First-principles data

We ran r2SCAN+D3(BJ) on Be₄O₃S (space group Amm2) (+2% biaxial strain in the (001) plane, other dimensions held) and found that its lowest zone-centre optic mode frequency (negative when imaginary) is 146.0 1/cm, its mean clamped-ion dielectric constant is 3.625 and its n_avg (long-wavelength limit, mean over directions) is 1.904. We ran HSE on BrCl₃Cs₂I₂Sn (space group Fmm2) (remark: doubtful: it includes the strain energy of another functional's geometry) and found that its mixing energy relative to Cs₂SnBr₄I₂ and Cs₂SnCl₄I₂ in the I4/mmm structure is 0.746 meV/atom. When Al5As2P3 (space group R3m) is calculated with GGA-PBEsol, the volume is 21.4 Å³ per atom. When InMg₂NaS₄ (space group I4̄2m) is calculated with GGA-PBEsol, the mean clamped-ion dielectric constant is 4.385, the n_avg (long-wavelength limit, mean over directions) is 2.094 and the birefringence n∥ − n⊥ relative to the optic axis is 0.055. When Ir₂Ta (space group Cmcm) is calculated with GGA-PBEsol, the DOS within ~0.2 eV of EF is 0.704 states/eV per atom, the isotropic shear modulus μ (Hill approximation) is 149.8 GPa, the isotropic Young's modulus in the Voigt–Reuss–Hill (VRH) scheme is 387.6 GPa, the direction-averaged ωp is 4.118 eV, the (ρλ)_avg over directions is 12.45 10⁻¹⁶ Ω m² and the polycrystalline Poisson's ratio ν (Hill average) is 0.294. When GaH₂K (space group Cmcm) is calculated with PBEsol0, the isotropic shear modulus μ (Hill approximation) is 13.01 GPa, the isotropic Young's modulus in the Voigt–Reuss–Hill (VRH) scheme is 32.51 GPa, the polycrystalline Poisson's ratio ν (Hill average) is 0.250, the aggregate compressional wave velocity VP is 3.867 km s⁻¹, the speed of sound (shear waves, polycrystal) is 2.233 km s⁻¹ and the Debye temperature ΘD from the average sound velocity is 283.5 K. We ran GGA-PBEsol on Ca₃S₂Se (space group P3̄m1) (-3.6% biaxial strain in the (10-10) plane) (remark: without LO-TO splitting) and found that its highest-frequency Γ mode without LO–TO splitting is 320 1/cm. We ran r²SCAN on Ca3MgO (space group Pm-3m) and found that its resistivity ρ at 300 K is 15.8 μΩ cm. We ran WC on As₂GdLi₃ (space group P3̄m1) and found that its maximum site-projected spin moment is 7.116 Bohr magnetons. When Pb₂STe₃Zn₂ (space group Pm) is calculated with DFT-LDA (remark: without LO-TO splitting), the highest-frequency Γ mode without LO–TO splitting is 279 1/cm. We ran HSE on Cd3Sn (space group Pm-3m) and found that its c44 is 3.19 GPa, its polycrystalline Poisson's ratio ν (Hill average) is 0.440, its aggregate compressional wave velocity VP is 2.678 km s⁻¹, its speed of sound (shear waves, polycrystal) is 0.877 km s⁻¹ and its Debye temperature ΘD from the average sound velocity is 103.3 K. We ran GGA-PBEsol on Cs₄K₂Rb₂SSe₃ (space group Fmm2) (remark: doubtful) and found that its hole effective mass (harmonic mean over directions) is 2.048 m_0. When Pt₂Se₅TeTi (space group Cm) is calculated with rVV10, the volume is 24.1 Å³ per atom. When silver aluminum sulfide (AgAlS₂) (space group P4̄m2) (at 1 GPa) is calculated with r2SCAN+D3(BJ)-ATM, the volume is 20.7 Å³ per atom. Experiment gives AgAlS2 (P3m1) at ambient pressure a volume of 18.14 Å³/atom (diffraction). We ran r2SCAN-L on BeHgS₂Se₂Zn₂ (space group P2) and found that its calculated band gap is 1.29 eV. When Cs₂LiNaO₄Zn₂ (space group Cm) is calculated with GGA-PBEsol, the lowest zone-centre optic mode frequency (negative when imaginary) is 33.40 1/cm, the mean clamped-ion dielectric constant is 3.948 and the n_avg (long-wavelength limit, mean over directions) is 1.987. When chalcopyrite silver aluminum selenide (space group I4̄2d) (+2% uniaxial strain along [100]) is calculated with DD-RSH-CAM, the calculated smallest direct gap is 2.805 eV. Experiment gives unstrained AgAlSe2 (I-42d) a band gap of 2.55 eV. When BaO₆SrZn₄ (space group C2/m) is calculated with r²SCAN, the mean clamped-ion dielectric constant is 4.254 and the n_avg (long-wavelength limit, mean over directions) is 2.063. We ran DD-r2SCANH+SOC on Li₂Se₃Si (space group Cc) (on the lattice of Li2SiS3) and found that its calculated smallest direct gap is 3.864 eV. When Al₃AsPSb (space group Cm) (+6.75% shear strain between [010] and [001]) is calculated with TPSSh, the calculated band gap is 0.99 eV. We ran GGA-PBEsol on TeO2 (space group C2) (at 3 GPa) and found that its volumetric change is -7.181 %. We ran GGA-PBEsol on CaAuAl6 (space group P4/mmm) and found that its c33 is 134.9 GPa, its c44 is 50.41 GPa, its polycrystalline Poisson's ratio ν (Hill average) is 0.272, its aggregate compressional wave velocity VP is 5.609 km s⁻¹, its speed of sound (shear waves, polycrystal) is 3.140 km s⁻¹ and its Debye temperature ΘD from the average sound velocity is 386.1 K. We ran DFT-LDA on alpha-silver gallium oxide (+4.5% shear strain between [11-20] and [0001]) and found that its strain energy is 1.302 meV/atom and its shear stress σs is 0.778 GPa. We ran TM on Nb₅S₆Ta (space group P3̄1m) and found that its DOS within ~0.4 eV of EF is 0.610 states/eV per atom.